r2SCANh run on Br3 K2 Rb1 [P3̄m1, no. 164] finished: theoretical smallest direct gap = 5.540 eV
GW (G₀W₀@r2SCAN) run on As1 B2 N1 [P4̄m2, no. 115] finished: theoretical smallest direct gap = 0.875 eV
HSE run on Li1 Pb1 Pt1 Y1 [F4̄3m, no. 216], lattice parameters set to LiYPtSn values finished: theoretical smallest direct gap = 1.140 eV
r2SCAN0 run on Cd3Zn3SeTe5 [P3m1], at 0.5 GPa finished: theoretical smallest direct gap = 2.120 eV
GW (G₀W₀@r2SCAN) run on Al1 B2 In1 N4 [Pmm2, no. 25] finished: theoretical smallest direct gap = 3.719 eV
HISS+SOC run on ZrGeO4 [Pmn21] finished: theoretical smallest direct gap = 4.780 eV
WC run on half-Heusler ScNiBi finished: theoretical smallest direct gap = 1.046 eV
HSE run on Ag1 B1 O4 Sn1 [I4̄, no. 82] finished: theoretical smallest direct gap = 2.880 eV
HLE16 run on Br1 Cs2 I1 O8 [I4̄m2, no. 119], +1% (001) biaxial strain finished: theoretical smallest direct gap = 3.039 eV
mTASK run on Al3 Ga2 Sb5 [R3m, no. 160], under an applied pressure of 4 GPa finished: theoretical smallest direct gap = 1.563 eV
HSE run on In4GaN5 [Imm2] finished: theoretical smallest direct gap = 0.807 eV [observed: Ga0.2In0.8N (alloy, P63mc): band gap = 0.98 eV (film, 10 K, photoluminescence)]
MN12-SX run on Li6 S2 Se1 [I4/mmm, no. 139], -0.75% (001) biaxial strain finished: theoretical smallest direct gap = 4.219 eV
HSE run on YHOSe [P21/m] finished: theoretical smallest direct gap = 3.782 eV
HSE run on Br5 Cs2 Hf1 I1 [I4mm, no. 107] finished: theoretical smallest direct gap = 3.847 eV
HSE run on Sr2ScBiO6 [R-3], on the lattice of Ba2ScBiO6 finished: theoretical smallest direct gap = 3.521 eV
HSE06+D3 run on zirconium diselenide [R3̄m, no. 166], +0.75% (0001) biaxial strain finished: theoretical smallest direct gap = 1.876 eV, E(ε) − E(0) = 1.131 meV atom⁻¹, direction-averaged in-plane stress σ_ip (positive for tension) = 0.942 GPa [observed: unstrained ZrSe2 (P-3m1): smallest direct gap = 1.61 eV]
r²SCAN run on Al1 Hg1 Se1 [P6̄m2, no. 187] finished: theoretical smallest direct gap = 0.633 eV
PBE0-1/3 run on La1 Li1 Te2 [R3̄m, no. 166] finished: theoretical smallest direct gap = 3.739 eV
HSE run on Al1 In1 O6 W1 [P3̄1c, no. 163] finished: theoretical smallest direct gap = 4.313 eV
HSE run on Pb3 Se1 Te2 [C2/c, no. 15] finished: theoretical smallest direct gap = 1.027 eV
r2SCAN+D3(BJ)-ATM run on scheelite-type lutetium orthovanadate [I4₁/a, no. 88], biaxially strained by +1% in the (110) plane, cell otherwise fixed finished: theoretical smallest direct gap = 2.914 eV [observed: unstrained LuVO4 (I41/amd): band gap = 3.79 eV (normal-incidence reflectance maximum)]
HSE run on La1 Li1 S1 Se2 Sr1 [Cmcm, no. 63] finished: theoretical smallest direct gap = 2.751 eV
SCAN0 run on Pb2 Se1 Te1 [Pmc2₁, no. 26] finished: theoretical smallest direct gap = 2.309 eV [observed: PbSe0.5Te0.5 (alloy, Fm-3m): band gap = 0.3 eV (300 K, optical gap)]
HSE run on Mg2SiO4 [Fd-3m], +3% biaxial strain in the (110) plane, other dimensions held finished: theoretical smallest direct gap = 6.246 eV [observed: unstrained Mg2SiO4 (forsterite, Pnma): band gap = 8.8 eV (298 K, approximate value)]